Calculated properties

* BiPb2NbO6 (Pmm2): r²SCAN calculated bandgap 1.8 eV
* Cd3SeTe2 (P3m1): PBE (remark: doubtful: the gap is so narrow that the bands may be inverted) electron effective mass 0.04 m0
* Co3NiSi8 (I4/mmm), -0.75% uniaxial strain along [110]: GFN1-xTB (tight binding) cell volume per atom 14 A^3/atom
* Tl6AsSbO6 (Cm), external pressure of 3 GPa: PBE cell volume per atom 20 A^3/atom
* Zn2AuHf3 (P-3m1), uniaxial strain ∥ [0001]: +3%: PET-MAD-S 1.6 (machine-learned potential) cell volume per atom 18 A^3/atom
* Mn3SnC (P-4m2): optB88-vdW cell volume per atom 12 A^3/atom
* ordered W0.5Mo0.5Se2, two-dimensional structure, under an in-plane biaxial strain of +3%: Stillinger-Weber (force field) wavenumber of the lowest-lying optical phonon at the Brillouin zone centre (negative if imaginary) 120.1 cm^-1
* high quartz (SiO2), -1.2% biaxial strain parallel to (0001): PBE lattice parameter a 5.046 Å, unit cell dimension c 5.667 Å, ρ_calc 2.395 g cm⁻³, average nearest-neighbor distance ⟨dNN⟩ 1.620 Å, minimum first-shell coordination distance d_min of O 1.620 Å, d_max from O to its first coordination shell 1.620 Å; vs experiment: unstrained SiO2 (high quartz (hexagonal), P6222): a = 5.01, c = 5.47 Å (high-temperature form); unstrained SiO2 (β-quartz, P6222): density 2.53 g/cm³ (high-temperature phase)
* ordered Cd0.5Zn0.5Te (P3m1): PBE calculated bandgap 0.6 eV
* Ni2PtPd (C2/m): PBE magnetic moment per atom 0.5 μB/atom
* VHf2CN2 (Imm2), -4.5% biaxial strain parallel to (010): PET-OMAD-S (machine-learned potential) (remark: not the ground state) E_strain 95.88 meV/atom, avg. in-plane stress (+ = tension) -35.96 GPa
* Mo3TaS7Te (Cm), -0.5% biaxial strain parallel to (100): PBE+D3(BJ) cell volume per atom 18 A^3/atom
* BiLiO3 (R-3c), +2% biaxial strain parallel to (0001): MACE-MPA-0 (machine-learned potential) E_strain 5.731 meV/atom, avg. in-plane stress (+ = tension) 3.593 GPa
* PbGeS2Se2, two-dimensional structure: LDA near-Fermi-level density of states (DOS, window half-width ≈ 0.2 eV) 0.238 states/eV per atom
* MgO (Fm-3m), +1% biaxial strain in the (001) plane: PBE static k value 12; vs experiment: unstrained MgO (cubic, Fm-3m): static permittivity 10
* PtS2 (P-3m1), uniaxial strain ∥ [1-100]: -1.6%: PBE+D3(BJ) (remark: without LO-TO splitting) highest Γ-point phonon frequency 334 cm^-1; vs experiment: PtS2 (P-3m1): highest zone-centre phonon 343 cm⁻¹ (film, Raman)